DFT results

indium(III) nitride (InN) (#216) by HSE06+D3(BJ) -> theoretical band gap 0.53 eV; vs experiment: band gap = 0.61 eV (zincblende, direct)
B2PSb (P3m1), (11-20) surface, 6.9 Å film by HSE03 -> theoretical band gap 1.00 eV
SiGe (11-20) (#156), d_slab = 4.0 Å, hydrogen termination by RPBE -> theoretical band gap 2.29 eV; vs experiment: Si0.5Ge0.5 (alloy, amorphous): optical gap = 1.43 eV (film, hydrogenated a-Si,Ge:H, about 50 at.% Ge, magnetron sputtered, Tauc plot)
beta-quartz silicon dioxide by HSE06@PBE -> theoretical band gap 7.45 eV; vs experiment: SiO2 (phase not stated): band gap = 9.0 eV (indirect)
CeFe2Si2 (#139) by DFT (LDA) -> theoretical band gap 0.00 eV
hcp ruthenium metal (0001) (#194), thickness t = 4.2 Å by DFT-PBEsol -> theoretical band gap 0.00 eV; vs experiment: bulk Ru (hexagonal, P63/mmc): band gap = 0 eV (a metal, no gap)
WMoSe4 (Pmmn) by HSEsol -> theoretical band gap 1.26 eV; vs experiment: Mo0.5W0.5Se2 (monolayer, P63/mmc): optical gap = 1.57 eV (monolayer, 300 K, photoluminescence)
rock-salt lead(II) telluride (001) (#225), thickness t = 9.6 Å by HSE06@PBE -> theoretical band gap 1.12 eV; vs experiment: bulk PbTe (rock-salt, Fm-3m): band gap = 0.3 eV
Mg3Cd3Zn6Se4S8 (#8) by PBE0@PBE -> theoretical band gap 3.23 eV
trigonal Te (P3121) by HSE06+D3(BJ) -> theoretical band gap 0.61 eV; vs experiment: band gap = 0.32 eV (hexagonal, electrical conductivity)
CaZn3O4 (010) (#38), thickness t = 11.8 Å by HSE06@PBE (remark: doubtful: the cells may differ in a second way, such as a distortion that only some of them made, so their differences needn't come from the stated change) -> theoretical band gap 2.96 eV
SnMoO5 (#11), free-standing 2D crystal, 1 layer thick by HSE06@PBE -> theoretical band gap 4.28 eV
NiSnBr6 (#146), free-standing 2D crystal, 2 ML by HSEsol -> theoretical band gap 2.71 eV
BiInSe2Te (#160), free-standing 2D crystal, 3 ML by optB88-vdW -> theoretical band gap 0.50 eV
rhombohedral bismuth triselenide (#166), free-standing 2D crystal, 3 ML by PBE0@PBE -> theoretical band gap 1.42 eV; vs experiment: Bi2Se3 (tetradymite-type layered, R-3m): optical gap = 0.82 eV (few layers, film, 2 layers, optical absorption)
beta-InGaO3 by DFT-PBEsol -> theoretical band gap 1.67 eV; vs experiment: band gap = 3.3 eV (β-Ga2O3 type, approximate)